Simulation summary

With DFT (PBE), we obtain for Ca2NH (P-3m1) (+3% shear strain between [11-20] and [1-100]) an average nearest-neighbor distance of 2.457 Å, a shortest H nearest-neighbour distance of 2.696 Å and a longest H–neighbour distance in the first coordination sphere of 2.738 Å.
With r2SCAN meta-GGA, we obtain for corundum-type Mg4Ta2O9 (P-3c1) (-1.5% biaxial strain in the (11-20) plane) a cell volume per atom of 10.5 Å³/atom. Measurements on unstrained Mg4Ta2O9 (P-3c1) find a volume of 10.82 Å³/atom (diffraction).
Calculations on In2AlSb3 (P3m1, trigonal) (ε_[11-20] = +1%, uniaxial) with DFT-LDA yield a length of lattice vector a of 4.468 Å, a length of lattice vector c of 10.89 Å, a crystallographic density Dx of 5.448 g/cm^3, an average nearest-neighbor distance of 2.706 Å, a shortest In nearest-neighbour distance of 2.758 Å and a longest In–neighbour distance in the first coordination sphere of 2.787 Å.
Calculations on Ca4Ag2PbBi (R-3m) with PET-OMAD-S (machine-learned potential) yield a bulk modulus B of 40 GPa.
Calculations on Gd4Co7Ge6 (Im-3m, cubic) with PBE+U yield a net magnetic moment μ of 1.71 μB per atom.
Calculations on Li3Cl2F (I4/mmm, tetragonal) with revPBE yield an electron effective mass m* of 0.57 mₑ.
Calculations on TiTaRu2 (P4/mmm, tetragonal) with DFT (PBE) yield a wavenumber of the lowest-lying optical phonon at the Brillouin zone centre (negative if imaginary) of 120.5 cm⁻¹.
Calculations on ordered AlP0.25As0.75 (Amm2, orthorhombic) with DFT-LDA yield a cell volume per atom of 21.7 Å³/atom.
Calculations on CuInO2 (P3m1) with LDA+U yield an electronic density of states near the Fermi level (within about 0.2 eV) of 0.365 states/eV per atom and a Fermi velocity averaged over the Fermi surface of 2.002 10⁵ m/s.
With SevenNet-l3i5 (machine-learned potential), we obtain for Pb2HfTiO6 (P4/mmm, tetragonal) a bulk modulus B of 169 GPa.
Calculations on W3MoSi8 (P2/m) with vdW-DF-cx (remark: doubtful: it includes the strain energy of another functional's geometry) yield a ΔHf of -0.41 eV per atom.
Calculations on Hf5Nb3N8 (P2/m, monoclinic) (ε_[100] = -1%, uniaxial) with PET-OMAD-S (machine-learned potential) yield an energy difference ΔE with respect to the unstrained lattice of 1.092 meV per atom and a uniaxial stress (tension positive) of -3.163 GPa.
With r2SCAN meta-GGA, we obtain for Li2PdAl (F-43m, cubic) a cell volume per atom of 14.0 Å³/atom. In experiments on it, the volume is 13.72 Å³/atom (diffraction).
Calculations on Ti3Ni4 (R-3, rhombohedral) with DFT (PBE) yield an electronic density of states near the Fermi level (within about 0.4 eV) of 0.918 states/eV per atom.
Calculations on CaMg2PBi (P3m1, trigonal) (+3.6% biaxial strain parallel to (11-20), zero out-of-plane strain) with MACE-MPA-0+D3(BJ) (machine-learned potential) (remark: without LO-TO splitting) yield a top zone-centre optical mode of 273 cm⁻¹.
Calculations on GeSn5N8 (F-43m) (+3% uniaxial strain along [001]) with SCAN yield a cell volume per atom of 12.8 Å³/atom.